Simulation summary

Calculations on KNa2TaNb2O9 (Pm) with r²SCAN yield a volume of 12.6 Å³/atom.
With PBE+D3(BJ), we obtain for hafnium tin sulfide (HfSnS4) (C2/m, No. 12) a mean spacing of the layers of 5.802 Å.
With r²SCAN, we obtain for a (010) slab of hafnium titanium niobium nitride (HfTiNbN3) (Imm2, No. 44) (6.5 Å thin film) a work function of 2.39 eV.
With LDA, we obtain for ordered AlP0.25As0.75 (Pmm2, No. 25) a mean electron mass of 0.30 m_e.
With GGA-PBEsol, we obtain for a (11-20) slab of indium gallium sulfide (InGaS3) (R3c, No. 161) (9.5 Å thin film) a calculated smallest direct gap of 1.027 eV. In the lab, bulk InGaS3 (P61) shows a band gap of 2.73 eV (imaging spectroscopic ellipsometry).
Calculations on Hg2Cd3SeTe4 (I-4m2, No. 119) with GGA-PBE yield an energy of formation of -0.36 eV/atom.
Calculations on the (110) surface of 3C-SiC (F-43m) (10.8 Å film, hydrogen-capped) with PBE+D3(BJ) yield an electron affinity of 3.10 eV.
With GGA-PBE, we obtain for neutral interstitial S (S_i) in ordered HgS0.5Se0.5 (P3m1, No. 156) (36-atom cell, chemical potentials of the pure elements) a defect formation energy of 1.01 eV.
With r²SCAN, we obtain for Ag3In (P-3m1) a lattice constant a of 3.052 Å, a lattice constant c of 9.382 Å, a density of 9.617 g/cm³, a mean distance to the nearest neighbour of 2.902 Å and a shortest distance between two atoms of 2.870 Å.
With GGA-PBEsol, we obtain for Cu2InGaSe4 (I-42m) a bulk modulus of 67 GPa.
With GGA-PBEsol, we obtain for ordered TiGe0.5Si1.5 (C2, No. 5) a density of states within about 0.4 eV of the Fermi level of 0.352 states/eV per atom.
Calculations on a neutral In-on-Al antisite defect (In_Al) in ordered In0.5Al0.5Te (R-3m, No. 166) (28-atom cell, chemical potentials of the pure elements) with GGA-PBE yield a defect formation energy of 0.19 eV.